Simulation summary

formula & symmetry & experiment & method & EFG tensor eigenvalue V$_{zz}$ for La [×10²¹ V/m²] & lanthanum electric field gradient (EFG) asymmetry parameter & La quadrupolar coupling magnitude [MHz] & max. NQR freq. (La) [MHz] & EFG tensor eigenvalue V$_{zz}$ for Nb [×10²¹ V/m²] & niobium electric field gradient (EFG) asymmetry parameter \\
\hline
LaNbO$_4$ (lanthanum niobate) & I4$_1$/amd, #141 & LaNbO4 (C2/c): field gradient asymmetry = 0.44 (for La, by nuclear magnetic resonance, on a powder), quadrupole coupling = 36 MHz (for La, for ¹³⁹La, by nuclear magnetic resonance, on a powder) & r2SCAN & 8.74 & 0.00 & 43.5 & 9.33 & -12.1 & 0.00 \\